Calculated properties

sodium technetium oxide (NaTc3O9) (P-3m1) by r²SCAN => calculated electronic band gap 0.00 eV
NaCaAs (P4/nmm) by HSE06 => calculated electronic band gap 1.60 eV
ZrBe5 (P6/mmm) by r²SCAN+rVV10 => calculated electronic band gap 0.00 eV
bismuth zirconium molybdenum oxide (Bi2ZrMoO8) (C2) by HSE06 => calculated electronic band gap 2.56 eV
barium tungsten oxide (Ba3W2O9) (R-3c) by GGA-PBEsol => calculated electronic band gap 3.50 eV
intermetallic Ti2TaAgCd (I4mm) by r²SCAN => calculated electronic band gap 0.00 eV
LiIn2P2 (R-3m) by r²SCAN+rVV10 => calculated electronic band gap 0.91 eV
Nb2NClF6 (Pma2) by DD-r²SCANH with spin-orbit coupling => calculated electronic band gap 3.80 eV
KAu(SH)2 (C2) by HSE06 => calculated electronic band gap 4.20 eV
intermetallic HfNiIr6 (P4/mmm) by r²SCAN => calculated electronic band gap 0.00 eV
cobalt fluoride (CoF2) (Fm-3m) by r²SCAN+U => calculated electronic band gap 4.70 eV
BeICl (I41/acd) by HSE06 => calculated electronic band gap 5.60 eV
rubidium hafnium fluoride (Rb2HfF6) (P-3m1) by HSE06 => calculated electronic band gap 9.66 eV
In2O2(C4O4) (C2/m) by HSE06 => calculated electronic band gap 3.15 eV
TeO3 (R-3c) by an optimally tuned hybrid with spin-orbit coupling => calculated electronic band gap 3.51 eV [measured: band gap = 3.1 eV (reanalysis of a published diffuse reflectance spectrum)]
barium tantalum osmium phosphide (BaTaOsP2) (I-4m2) by r²SCAN => calculated electronic band gap 0.00 eV
defect chalcopyrite HgGa2Se4 (I-4) by GW (G₀W₀@r²SCAN) => calculated electronic band gap 2.13 eV [measured: band gap = 1.95 eV (single crystal, photoelectric measurements)]
sodium barium cadmium oxide (Na6Ba2CdO6) (P-31m) by HSE06 => calculated electronic band gap 3.12 eV
Ti2CdC (P63/mmc) by GGA-PBEsol => calculated electronic band gap 0.00 eV
silver calcium fluoride (AgCaF3) (R3c) by HSE06 => calculated electronic band gap 4.34 eV
BN (Immm) by r²SCAN+D4 => calculated electronic band gap 4.23 eV [measured: BN (hexagonal (h-BN), P63/mmc): band gap = 5.8 eV (reflection)]
VRuAs (F-43m) by HSE06 => calculated electronic band gap 1.16 eV
rubidium gallium bromide (RbGaBr4) (Pnma) by HSE06 => calculated electronic band gap 4.66 eV
In4As2Se3 (Imm2) by HSE06 => calculated electronic band gap 0.92 eV